{"compound": "Ge1 Mg2 N4 Sn1", "space_group": "I-42m, No. 121", "method": "r2SCAN", "volume [Å³ per atom]": 12.7}
{"compound": "ScSeS", "space_group": "P-1", "method": "r²SCAN+rVV10", "volume [Å³ per atom]": 21.1}
{"compound": "Dy6InS4", "space_group": "Cmcm", "method": "r2SCAN", "volume [Å³ per atom]": 23.3}
{"compound": "Rb2 Te3 Zr1", "space_group": "P2_1/c, No. 14", "method": "r²SCAN+rVV10", "volume [Å³ per atom]": 38.0}
{"compound": "Cu4 Ge4 Zr3", "space_group": "Immm, No. 71", "method": "PBEsol", "volume [Å³ per atom]": 15.4}
{"compound": "SrAg10Al2", "space_group": "Immm", "method": "r2SCAN", "volume [Å³ per atom]": 18.8}
{"compound": "hexagonal YInO3", "space_group": "P6_3cm, No. 185", "method": "r2SCAN", "volume [Å³ per atom]": 14.0, "experiment": "volume = 13.86 Å³/atom (diffraction)"}
{"compound": "Be1 Ge1 Li2 Se4", "space_group": "I-4, No. 82", "method": "r2SCAN", "volume [Å³ per atom]": 21.6}
{"compound": "CsBa2Al2F11", "space_group": "I4/mmm", "method": "r2SCAN", "volume [Å³ per atom]": 16.3}
{"compound": "Ir1 Sb1 Te1", "space_group": "P2_13, No. 198", "method": "r²SCAN+D4", "volume [Å³ per atom]": 22.1}
{"compound": "B20 NiSi", "space_group": "P2_13, No. 198", "method": "r2SCAN", "volume [Å³ per atom]": 11.1, "experiment": "NiSi (Pnma): volume = 12.09 Å³/atom (diffraction)"}
{"compound": "ThNi5P2", "space_group": "Immm", "method": "PBEsol", "volume [Å³ per atom]": 13.1}
{"compound": "Ba2MnO3", "space_group": "C2/c", "method": "HSE06", "volume [Å³ per atom]": 17.8, "experiment": "Ba2MnO3 (Cc): volume = 17.88 Å³/atom (diffraction)"}
{"compound": "palladinite (PdO)", "method": "r²SCAN+rVV10", "volume [Å³ per atom]": 12.4, "experiment": "volume = 12.23 Å³/atom (diffraction)"}
{"compound": "Cu3 Sb4 V2", "space_group": "P6_3/mmc, No. 194", "method": "r2SCAN", "volume [Å³ per atom]": 18.6}
{"compound": "Ca1 H4 O8 P2", "space_group": "P-1, No. 2", "method": "r2SCAN", "volume [Å³ per atom]": 10.0, "experiment": "volume = 10.05 Å³/atom (diffraction)"}
{"compound": "calcium ferrite-type CaAl2O4", "method": "r²SCAN+rVV10", "volume [Å³ per atom]": 9.3, "experiment": "CaAl2O4 (P21/c): volume = 12.76 Å³/atom (diffraction)"}
{"compound": "PdInSb", "space_group": "P42/mmc", "method": "r²SCAN+rVV10", "volume [Å³ per atom]": 22.4}
{"compound": "In2 Rh3 S2", "space_group": "R-3m, No. 166", "method": "r2SCAN", "volume [Å³ per atom]": 17.9}
{"compound": "Rb2KZn2F7", "space_group": "I4/mmm", "method": "r2SCAN", "volume [Å³ per atom]": 15.2}
{"compound": "C4 Mo1 N1 Ti4", "space_group": "P6_3/mmc, No. 194", "method": "r2SCAN", "volume [Å³ per atom]": 10.0}
{"compound": "Al2 Co1 Zr6", "space_group": "P-62m, No. 189", "method": "r2SCAN", "volume [Å³ per atom]": 20.2}
{"compound": "Al1 Ni1 Zr1", "space_group": "P-62m, No. 189", "method": "r2SCAN", "volume [Å³ per atom]": 15.8}
{"compound": "Al1 Ge1 Li1 S4", "space_group": "I-4, No. 82", "method": "r2SCAN", "volume [Å³ per atom]": 21.5}